BaZnPb (P63/mmc): theory against experiment

Lattice constant a
- calculated, r²SCAN: 4.82 Å
- expt.: 4.801 Å (diffraction)

Lattice constant c
- calculated, r²SCAN: 9.866 Å
- expt.: 9.722 Å (diffraction)

Volume
- calculated, r²SCAN: 33.02 Å³/atom
- calculated, vdW-DF3-opt2: 32.48 Å³/atom
- calculated, r2SCAN+rVV10: 32.25 Å³/atom
- calculated, PBE: 33.85 Å³/atom
- expt.: 32.34 Å³/atom (diffraction)